Simulation summary

| compound | space group | case | theory | V/N [A^3/atom] | measured |
|---|---|---|---|---|---|
| zinc blende GaP | F-43m | - | LAK | 21.0 | volume 20.24 Å³/atom (diffraction) |
| Ba2TiRuO6 | P4/mmm | - | SevenNet-0 (machine-learned potential) | 13.3 | - |
| ferroelectric LiNbO3 | - | - | PBE | 10.9 | volume 10.63 Å³/atom (293 K, diffraction) |
| LaCuSn | P63/mmc | - | SevenNet-0 (machine-learned potential) | 25.3 | - |
| ordered Hf0.5Ti0.5NbCN | P3m1 | (2+2) SL | PET-OMAD-S (machine-learned potential) | 10.7 | - |
| ordered Mo0.5W0.5S0.5Se1.5 | P3m1 | (2+2) SL | LDA | 18.9 | - |
| ordered In0.5Al0.25Ga0.25S0.25Se0.75 | P3m1 | (2+2) SL | PBE+D3(BJ) | 25.9 | - |
| Nb4AsP3 | Cm | - | MACE-MPA-0 (machine-learned potential) | 16.0 | - |
| BAlSbAs | Pm | (1+1) SL | PET-OMat-S (machine-learned potential) | 21.3 | - |
| Pb2CSi | P-4m2 | - | PBEsol | 23.8 | - |
| ordered In0.5Ga0.5BPSb | P3m1 | (2+2) SL | PET-MAD-S 1.6 (machine-learned potential) | 20.4 | - |
| InBAl2Sb2P2 | Pmm2 | - | PBEsol | 22.8 | - |
| DyIr3B2 | P6/mmm | - | PET-OMat-S (machine-learned potential) | 13.5 | - |
| In3AlPNSb2 | Pmm2 | (2+2) SL | PET-OMAD-S (machine-learned potential) | 24.9 | - |
| TiTaRu2 | P4/mmm | - | MACE-MPA-0 (machine-learned potential) | 15.2 | - |
| 2H-CuGaO2 | P63/mmc | - | MACE-MPA-0 (machine-learned potential) | 11.5 | CuGaO2 (R-3m): volume 11.32 Å³/atom (diffraction) |
| PtNiSiGe | P21 | (2+2) SL | PET-OMat-S (machine-learned potential) | 14.6 | - |
| 4H-ZnS | - | - | Stillinger-Weber (force field) | 19.7 | volume 19.81 Å³/atom (4-layer polytype, diffraction) |
| CuAu-ordered GaAs0.5P0.5 | P-4m2 | (1+1) SL | GFN1-xTB (tight binding) | 23.2 | - |
| L10 PdPt | P4/mmm | 1 + 1 superlattice | MS2 | 14.7 | - |
| ZnCdTe2 | P-4m2 | - | PBEsol | 31.0 | - |
| ordered K0.5Na0.5Au | P4/mmm | - | PBEsol | 24.4 | - |
| Ga2Al2As3Sb | C2 | - | GFN1-xTB (tight binding) | 23.9 | - |
| ordered K0.5Na0.5HO | Pm | - | PBEsol+D3(BJ) | 11.9 | - |
| ordered SrZr0.5Ti0.5O3 | P4/mmm | (1+1) SL | PET-OMAD-S (machine-learned potential) | 13.0 | - |
| BaSrNbTiO6 | P4/mmm | (2+2) SL | SevenNet-0 (machine-learned potential) | 13.4 | - |
| FeCo2Ni | P3m1 | - | MEAM (force field) | 11.2 | - |
| Hg4Se2TeS | P3m1 | 1 + 1 superlattice | PBE | 31.3 | - |
| ordered AlAs0.5P0.5 | R3m | (1+1) SL | PBE+D3(BJ) | 21.5 | - |
| MgCdHgTe3 | Imm2 | - | PBEsol | 34.1 | - |
| ordered Rb0.5K0.5Cl | P4/mmm | (1+1) SL | RPBE | 32.8 | - |
| Ga2NP | P3m1 | - | PBE | 16.1 | - |